First-principles data

Ga6PAs2Sb3 (P3m1, #156), neutral O in an interstitial position, 48-atom cell by HSE06 → calculated gap between filled and empty levels 0.077 eV
BaP2O4H4 (Ccce, #68) by r2SCAN+D3(BJ) (remark: doubtful) → lattice constant b 15.02 Å [observed: a = 6.239, b = 15.584, c = 6.173 Å (296 K, diffraction, on the paper's own axes)]
Zr4AuAg(110) surface (P4/mmm, #123), 4.6 Å film by PBEsol → work function 4.03 eV
MgHg3SeTe3(11-20) surface (R3m, #160), 6.8 Å film by HISS → ionization potential 5.84 eV
LaGaBi2 (P6/mmm, #191), Te replacing Bi (next to 4 Bi and 4 La), 1 in 24 by PET-MAD-S 1.6 (machine-learned potential) → substitution energy -0.63 eV
V8W5 (R-3m, #166), neutral vacancy on the vanadium sublattice (14-fold site), 52-atom cell, V-rich by r2SCAN+SOC (remark: doubtful: it includes the strain energy of another functional's geometry) → formation energy 2.78 eV
BaEu3Ti4O10 (I4/mmm, #139) by r2SCAN → density of states within about 0.4 eV of the Fermi level 0.921 states/eV per atom, spin polarisation near the Fermi level 70.41 %, largest spin moment on one atom 6.786 μB, energy of mixing from Ba2Ti2O5 and Eu2Ti2O5 in the P4/mmm structure 30.13 meV/atom
YAgSi(001) surface (Pnma, #62), 11.9 Å film by HSE06 → calculated band gap 0.00 eV
Y5NiAu4(101) surface (P4/mmm, #123), 10.3 Å film by r2SCAN+rVV10 → surface energy 1.46 J/m2
PoS (P1, #1), neutral O in an interstitial position, 24-atom cell by PBEsol → largest shift of a host atom 0.531 Å
U2AsN2 (P-3m1, #164), neutral vacancy on the N sublattice, 30-atom cell by PBEsol → mean outward shift of the defect site's first shell of neighbours 0.088 Å, largest shift of a host atom 0.126 Å
Ni2AuGa, (100) film, about 9 Å thick (on the ordered crystal's own axes) by PBEsol → density of states within about 0.2 eV of the Fermi level 0.621 states/eV per atom
KBiO2 (C2/c, #15) by LDA (remark: doubtful: it relaxed to a cell whose proportions differ from the given one's by over 8%) → volume 17.2 Å³/atom [observed: volume = 18.92 Å³/atom (diffraction)]
KVS2O8 (R-3, #148), neutral S self-interstitial, 36-atom cell by SOGGA (remark: doubtful) → calculated widest gap near the Fermi level 1.456 eV
SrPbSe2 (R-3m) by MS0 → electron effective mass 0.25 m_e
C11b Cr2Al (I4/mmm, #139) by MN15-L → density of states within about 0.4 eV of the Fermi level 0.702 states/eV per atom